Calculated properties

DFT-HSE06 predicts that monoclinic ZrO2 (P21/c) (+4.5% shear strain between [010] and [100]) has a ⟨d_NN⟩ of 2.077 angstrom, a minimum distance from Zr to its nearest neighbors of 2.016 angstrom and a longest center-to-vertex distance in the Zr coordination polyhedron of 2.305 angstrom.
vdW-DF2 predicts that HfCo4Ge6 (I-42m) (+1% uniaxial strain along [110], other dimensions held) has a DOS near E_F (about ±0.4 eV) of 0.530 states/eV per atom.
DFT-r2SCAN predicts that BaSbH (P1) (+3% biaxial strain in the (010) plane) (remark: doubtful) has an effective mass of electrons of 0.25 mₑ.
DSH predicts that elpasolite Cs₂AgBiCl₆ (-0.75% biaxial strain in the (001) plane) has a calculated electronic band gap of 3.98 eV. Measurements on unstrained Cs2AgBiCl6 (Fm-3m) find a band gap of 2.5 eV (single crystal, diffuse reflectance).
PBEsol+D3(BJ) predicts that orthorhombic Cu₂HgPbS₂Se₂ (No. 42) (remark: doubtful: it includes the strain energy of another functional's geometry) has a formation energy of -0.18 eV per atom.
DFT-r2SCAN predicts that Ca2AuO2Cl (R-3m) has an effective mass of electrons of 0.57 mₑ.
DFT-r2SCAN predicts that cubic Nb₂CrMn (No. 225) has an elastic stiffness coefficient c44 of 60.28 GPa, a Poisson's ratio (Voigt–Reuss–Hill average) of 0.329, a polycrystalline P-wave velocity of 6.328 km s⁻¹, a polycrystalline shear wave velocity of 3.192 km s⁻¹ and a Debye temperature derived from elastic moduli of 437.7 K.
WC gives hexagonal Sr₂NiAu (No. 194) a formation energy of -0.27 eV per atom.
HSE06+D3(BJ) gives C6H8Al2O4 (P-1) an effective mass of electrons of 0.79 mₑ.
rMS-RPBEl gives tetragonal Pt₃Ni₄Cu (No. 139) (at 5 GPa) a calculated electronic band gap of 0.00 eV.
DFT-r2SCAN predicts that rhombohedral Mo₂O₃ (No. 167) has a DOS near E_F (about ±0.2 eV) of 0.141 states/eV per atom.
DFT-PBEsol predicts that Ag8Ge (I4/mmm) (on the lattice of Pd8Ge) has a B_0 of 239 GPa.
SG4 predicts that rhombohedral SrBi₂TiO₆ (No. 146) (at 12 GPa) (remark: doubtful) has an effective mass of electrons of 0.83 mₑ.
PBEsol+DMFT predicts that tetragonal ScCr₂Ge₂ (No. 139) (-1.5% biaxial strain in the (001) plane, other dimensions held) has a max. long-lived d moment (PM state) of 2.176 Bohr magnetons and a highest instantaneous on-site magnetic moment of the d electrons of 2.880 Bohr magnetons.
DFT-PBEsol predicts that tetragonal ordered MnCo₂Si₀.₅Ge₀.₅ (No. 123) (+1% biaxial strain in the (001) plane) has a net spin moment of 1.25 μB per atom.
DFT-PBEsol gives CrCo7 (P-6m2) (remark: doubtful) a lattice parameter a of 4.920 angstrom, a cell parameter along the c axis of 3.922 angstrom, a volumetric mass density of 9.382 g/cm3 and a ⟨d_NN⟩ of 2.420 angstrom.
SevenNet-l3i5 (machine-learned potential) predicts that CeNiHg (P-62m) (remark: without LO-TO splitting) has a highest optical phonon frequency at Γ of 170 cm⁻¹.
SCAN gives orthorhombic PbSiO₃ (No. 59) (on the lattice of PbCO3) a direction-averaged hole mass m_h (harmonic mean) of 1.077 mₑ and a median ħω of optical transitions of 7.572 eV.
DFT-r2SCAN gives orthorhombic In₅GaN₃Sb₃ (No. 25) a formation energy of 0.13 eV per atom.
PET-OMAD-S (machine-learned potential) gives monoclinic ordered InAs₀.₁₂₅P₀.₃₇₅Sb₀.₅ (No. 5) (remark: without LO-TO splitting) a highest optical phonon frequency at Γ of 306 cm⁻¹.
DFT-r2SCAN predicts that monoclinic TaVSi₆C₈ (No. 6) (-1.5% uniaxial strain along [100]) has a DOS near E_F (about ±0.4 eV) of 0.192 states/eV per atom, a spin polarization ratio near the Fermi energy of 4.73 %, a max. atomic spin moment m_s of 0.778 Bohr magnetons, an energy relative to the unstrained structure of 3.313 meV atom⁻¹ and an applied uniaxial stress (σ > 0 for tension) of -6.380 GPa.
DFT-r2SCAN predicts that Co6Al (R-3) (at 1.5 GPa) has a DOS near E_F (about ±0.2 eV) of 0.969 states/eV per atom, a spin polarization ratio near the Fermi energy of -69.80 % and a max. atomic spin moment m_s of 1.894 Bohr magnetons.
DFT-HSE06 gives orthorhombic Au₃Cu (No. 44) a DOS near E_F (about ±0.2 eV) of 0.246 states/eV per atom and a mean Fermi speed of 11.67 10⁵ m/s.
PBEsol+DMFT predicts that tetragonal FeCo₈ (No. 139) (-0.8% uniaxial strain along [100]) has a max. long-lived d moment (PM state) of 1.658 Bohr magnetons, a highest instantaneous on-site magnetic moment of the d electrons of 2.327 Bohr magnetons and a quasiparticle mass renormalisation of 2.270.